Calculated properties

zirconium niobium vanadium nitride (Zr2NbVN4) (No. 25) | GGA-PBEsol | enthalpy of formation -1.46 eV per atom
CuMgZnAlTe4 (No. 82) | PBEsol+U | atomic volume 28.6 Å³ per atom
Sc4PAsBi2 (No. 10), at 0.5 GPa | HSEsol+SOC | near-Fermi-level density of states (DOS, window half-width ≈ 0.2 eV) 0.191 states/eV per atom
vanadium cobalt germanide (VCoGe) (No. 194) | AM05 (remark: doubtful: the average over energy may be far from the value at the Fermi level itself, and can even change the other way) | near-Fermi-level density of states (DOS, window half-width ≈ 0.2 eV) 1.044 states/eV per atom
RaSrBiAsO6 (No. 146) | SCAN | computed minimum direct band gap 2.777 eV
BaSO4 (No. 141) | GGA-PBEsol | low-frequency dielectric constant 7.6 [expt.: BaSO4 (Pnma): static permittivity 7.62 (principal axis I)]
ilmenite-type LiAsO3 | GGA-PBEsol | atomic volume 9.6 Å³ per atom [expt.: volume 9.48 Å³/atom (diffraction)]
niobium iron nickel silicide (NbFeNiSi2) (No. 119), using the ZrFeNiSi2 cell parameters | HSE | lowest q = 0 optical phonon frequency ν_opt (minus sign if imaginary) 104.6 cm⁻¹
Fr4ZnP2 (R-3m) | GGA-PBEsol | computed energy gap 0.37 eV
anti-ReO3 Cu3N, +2.4% isotropic strain within the (110) plane | GGA-PBEsol | atomic volume 13.7 Å³ per atom [expt.: unstrained Cu3N (Pm-3m): volume 13.87 Å³/atom (diffraction)]
Pt-Pd compound Pt7Pd (No. 225) | r²SCAN | enthalpy of formation -0.02 eV per atom
RbI2 (I4/mmm) | HSE | calculated density 3.435 g/cm3 | avg. NN distance rNN 3.269 Å | length of lattice vector a 5.116 Å | c lattice constant 25.07 Å | average distance from the I site to its first coordination shell 3.058 Å
In2NAs (No. 160), using the In2NP cell parameters | GGA-PBEsol | near-Fermi-level density of states (DOS, window half-width ≈ 0.2 eV) 0.167 states/eV per atom | average Fermi velocity 3.863 10⁵ m/s | orientationally averaged unscreened plasma frequency 2.056 eV | ħω_p,ab 2.289 eV | c-axis Drude plasma frequency 1.485 eV | directionally averaged resistivity–mean free path product 52.40 10⁻¹⁶ Ω m²
PbMgSeTe (No. 160) | LDA (remark: doubtful: the gap is so narrow that the bands may be inverted) | orientationally averaged effective hole mass (harmonic average) 0.265 m₀
KBrCl2 (No. 194) | GGA-PBEsol | atomic volume 39.6 Å³ per atom
lead silicide (PbSi5) (No. 12) | LDA (remark: doubtful: it includes the strain energy of another functional's geometry) | enthalpy of formation 0.18 eV per atom